| compound | space group | system | measured | theory | remark | result |
|---|---|---|---|---|---|---|
| Ru | Im-3m | - | Ru (P63/mmc): volume 13.55 Å³/atom (diffraction) | DFT (PBEsol) | - | volume 13.8 Å3/atom |
| BiNbO6Sn2 | Pmm2 | - | - | rVV10 | - | cell parameter a 3.924 Å; length of lattice vector b 8.025 Å; unit cell dimension c 5.416 Å; mass density 6.186 g/cm³; mean nearest-neighbour distance 2.078 Å |
| Ge3Si7 | R3m | -1% (0001) biaxial strain | - | PET-OMAD-S (machine-learned potential) | - | elastic strain energy 2.388 meV per atom; mean in-plane stress σ_∥ (positive = tensile) -1.860 GPa |
| C2SiZr | P63mc | under uniaxial strain of -2.25% in the [0001] direction | - | DFT (PBEsol) | doubtful | mean electronic dielectric constant ε_∞ 13.98; static refractive index n(0) averaged over directions 3.739 |